Relaxed structures from a DFT study of interstitial Li in ZnTe (F-43m)

They can include metastable forms and reference structures, such as a clean host or a free molecule. Learned potentials proposed many of the starting structures, and made any amorphous part.

A periodic cell (LiTe27Zn27, atomic moments summing to 0.5 μB), relaxed in r2SCAN+rVV10:
55
Lattice="9.1221 0 -9.1221 0 9.1221 -9.1221 9.1221 9.1221 0" pbc="T T T"
Zn 12.201 12.2 -18.211
Te 10.686 10.633 -16.73
Te 13.732 13.69 -16.697
Te 16.764 16.716 -16.72
Zn 6.126 9.107 -15.17
Zn 9.212 12.161 -15.175
Te 10.7 7.597 -13.699
Te 7.654 10.644 -13.684
Te 13.742 10.639 -13.675
Te 10.704 13.696 -13.679
Te 16.812 13.661 -13.684
Te 13.763 16.672 -13.654
Zn 3.132 9.089 -12.163
Zn 9.238 9.187 -12.191
Zn 6.153 12.178 -12.152
Zn 12.213 12.174 -12.164
Zn 9.173 15.203 -12.16
Zn 6.187 6.034 -12.104
Te 10.737 4.572 -10.651
Te 7.63 7.731 -10.674
Te 4.571 10.682 -10.652
Te 13.743 7.619 -10.634
Te 10.725 10.644 -10.622
Te 16.791 10.65 -10.643
Te 7.654 13.68 -10.625
Te 13.714 13.666 -10.623
Te 10.69 16.721 -10.642
Zn 8.202 5.132 -10.107
Zn 3.078 6.083 -9.121
Zn 0.039 9.121 -9.121
Zn 12.172 9.08 -9.068
Zn 6.073 9.24 -9.133
Zn 15.217 12.128 -9.109
Zn 9.181 12.162 -9.12
Zn 6.119 15.209 -9.114
Li 7.965 7.215 -7.975
Te 10.636 7.477 -7.703
Te 4.624 7.596 -7.606
Te 7.686 10.619 -7.567
Te 13.715 10.584 -7.589
Te 10.701 13.67 -7.594
Te 7.573 4.495 -7.517
Zn 3.114 3.029 -6.089
Zn 0.052 6.084 -6.094
Zn 12.19 6.151 -6.088
Zn 3.101 9.144 -6.077
Zn 9.343 9.102 -6.099
Zn 6.139 12.174 -6.072
Zn 6.074 6.066 -5.989
Te 7.685 7.617 -4.582
Te 10.744 10.616 -4.552
Te 4.584 4.548 -4.523
Zn 0.126 3.038 -3.039
Zn 3.102 6.12 -3.027
Zn 6.15 9.135 -3.033
